Compound, Symmetry, Theory, Result, observed
Ti7NiSi8, Pm, GGA-PBE, average volume per atom 14.7 Å3/atom, -
chalcopyrite ZnGeAs2, I-42d, GGA-PBE, average volume per atom 23.5 Å3/atom, volume 22.40 Å³/atom (diffraction)
TaMoS3Se, P3m1, DFT-LDA, formation energy from the elements -1.10 eV/atom, -
RbLaPdO3, Imm2, GGA-PBEsol, calculated band gap Eg 0.87 eV, -